At the DFT-PBEsol level, Ir2Cu2Ni (space group R-3m) (on the lattice of Ir2Cu2Pd) shows a calculated energy gap of 0.00 eV.
According to EAM (force field), Pd (palladium) (-1.6% biaxial strain in the (110) plane) has a mean atomic volume of 14.5 Å3/atom. Measurements on unstrained Pd (Fm-3m) find a volume of 14.75 Å³/atom (diffraction).
According to DFT-r2SCAN, Zr4SnC2As (space group P-6m2) (remark: doubtful: the average over energy may be far from the value at the Fermi level itself, and can even change the other way) has a near-Fermi-level density of states (DOS, window half-width ≈ 0.2 eV) of 0.284 states/eV per atom.
At the N12-SX level, cubic hafnium rhodium boride (HfRh3B) (space group Pm-3m) shows a calculated energy gap of 0.00 eV.